{"compound": "full-Heusler TaFe2Al", "space_group": "Fm-3m, cubic", "system": "+0.8% biaxial strain parallel to (110)", "method": "PET-OMat-S (machine-learned potential)", "atomic volume [A^3/atom]": 13.0}
{"compound": "LuNbO4", "space_group": "P2/c", "method": "r2SCAN+D3(BJ)-ATM", "atomic volume [A^3/atom]": 11.7}
{"compound": "ordered GeS0.75Se0.25", "space_group": "I4/mmm, tetragonal", "method": "DFT (PBEsol)", "atomic volume [A^3/atom]": 19.6}
{"compound": "Y3Co2Ga", "space_group": "P4/mmm, tetragonal", "method": "DFT (PBEsol)", "atomic volume [A^3/atom]": 19.4}
{"compound": "InTaO4", "space_group": "C2/m, monoclinic", "system": "-0.75% uniaxial deformation along [010]", "experiment": "unstrained InTaO4 (P2/c): volume 11.98 Å³/atom (diffraction)", "method": "DFT (PBEsol)", "atomic volume [A^3/atom]": 14.2}
{"compound": "Ru2GeO", "space_group": "R3m, rhombohedral", "method": "DFT (PBEsol)", "atomic volume [A^3/atom]": 13.0}
{"compound": "Zn2SeS", "space_group": "Cm", "method": "r2SCAN+D3(BJ)", "atomic volume [A^3/atom]": 20.8}
{"compound": "CuRh2", "space_group": "P-3m1, trigonal", "method": "SCAN", "atomic volume [A^3/atom]": 13.0}
{"compound": "InGa3Al2Sb6", "space_group": "C222, orthorhombic", "method": "DFT (r2SCAN)", "atomic volume [A^3/atom]": 30.0}
{"compound": "Hf2RuRh", "space_group": "Fm-3m, cubic", "method": "DFT (r2SCAN)", "atomic volume [A^3/atom]": 16.9}
{"compound": "TiRhAs", "space_group": "F-43m", "experiment": "TiRhAs (Pnma): volume 14.88 Å³/atom (diffraction)", "method": "hybrid DFT (HSE06)", "atomic volume [A^3/atom]": 16.5}
{"compound": "ordered Mg0.5Cd0.5SiSb1.5As0.5", "space_group": "P1, triclinic", "method": "Hartree-Fock", "atomic volume [A^3/atom]": 29.8}
{"compound": "Sr2SiSe5", "space_group": "Cm, monoclinic", "method": "DFT (LDA)", "atomic volume [A^3/atom]": 26.3}
{"compound": "Hg5S3SeTe", "space_group": "Imm2", "method": "DFT (r2SCAN)", "atomic volume [A^3/atom]": 28.5}
{"compound": "MgYCu4", "space_group": "F-43m, cubic", "method": "r2SCAN+SOC", "atomic volume [A^3/atom]": 15.3}
{"compound": "SrNiBr6", "space_group": "R-3m, rhombohedral", "method": "DFT (LDA)", "remark": "doubtful: it relaxed to a cell whose proportions differ from the given one's by over 8%", "atomic volume [A^3/atom]": 25.8}
{"compound": "rhombohedral BaTiO3", "system": "at a pressure of 15 GPa", "experiment": "BaTiO3 (R3m) at ambient pressure: volume 12.83 Å³/atom (diffraction)", "method": "DFT (r2SCAN)", "atomic volume [A^3/atom]": 11.9}
{"compound": "CsI3", "space_group": "R-3m, rhombohedral", "experiment": "CsI3 (Pnma): volume 47.45 Å³/atom (diffraction)", "method": "PET-OMat-S (machine-learned potential)", "atomic volume [A^3/atom]": 52.3}
{"compound": "Ti4NbVSi4", "space_group": "P4/m, tetragonal", "method": "WC", "atomic volume [A^3/atom]": 14.8}
{"compound": "MgAg2GeS4", "space_group": "I-42m, tetragonal", "method": "DFT (LDA)", "atomic volume [A^3/atom]": 21.1}
{"compound": "ordered In0.25Ga0.75Te0.5S0.5", "space_group": "P3m1, trigonal", "system": "at a pressure of 6 GPa", "method": "rVV10", "atomic volume [A^3/atom]": 24.5}
{"compound": "Zn3S2Se", "space_group": "R3m, rhombohedral", "method": "PET-OMat-S (machine-learned potential)", "atomic volume [A^3/atom]": 21.3}
{"compound": "Ag3SO4F", "space_group": "P-43m, cubic", "system": "-2% uniaxial deformation along [110]", "method": "r2SCAN+D4", "atomic volume [A^3/atom]": 13.6}
{"compound": "BaAgGa3", "space_group": "I4mm", "system": "+0.8% biaxial strain in the (001) plane", "method": "DFT (PBEsol)", "atomic volume [A^3/atom]": 22.4}